Within PBE+U, Fe6 K2 O7 [Pnnm] is found to have a unit-cell parameter a of 10.81 Å, a lattice parameter b of 10.86 Å and a unit-cell edge length c of 3.661 Å.
As measured, MoSeS (P3m1) has a band gap of 1.96 eV (film, 1 layer, 13 K, scanning tunnelling spectroscopy). Within GW (G₀W₀@PBE), molybdenum sulfoselenide [P-3m1] is found to have a calculated VBM–CBM gap of 1.0 eV.
In experiments on NaTcO4 (I41/a), a = 5.342, c = 11.874 Å (neutron powder diffraction). scheelite-type sodium technetate(VII) [I4_1/a] was studied in GGA-PBEsol, where its mass density equals 3.723 g cm⁻³, its average nearest-neighbor distance equals 1.847 Å, its unit-cell parameter a equals 5.328 Å, its unit-cell edge length c equals 11.62 Å and its mean Na-site bond distance (CN = 8) equals 2.563 Å.
When Cd2 Sb2 Sr1 (P-3m1) is measured, the volume is 30.04 Å³/atom (diffraction). Cd2 Sb2 Sr1 [P-3m1] was studied in PET-OMat-S (machine-learned potential), where its V/N equals 32 Å3/atom.
Within GGA-PBEsol, Ga2 In1 N3 [Cm] (biaxial ε∥ = -1.5%, (001) plane) is found to have an electron effective mass m* of 0.10 m_0.
Within PET-OMat-S (machine-learned potential), Ag1 Cu2 In1 [P-3m1] is found to have an elastic modulus C44 of 32.22 GPa, an isotropic Poisson ratio (VRH) of 0.393, a longitudinal sound velocity vl (polycrystalline) of 3.522 km s⁻¹, an isotropic aggregate VS of 1.477 km s⁻¹ and a ΘD (elastic) of 195.0 K.
Within MACE-MPA-0 (machine-learned potential), Co1 Pt1 Si4 [P4/mmm] is found to have an elastic modulus C44 of 43.31 GPa.
Within PBE+U, F4 Fe1 O4 V3 [Ama2] is found to have a total magnetic moment per atom of 0.2 Bohr magnetons per atom.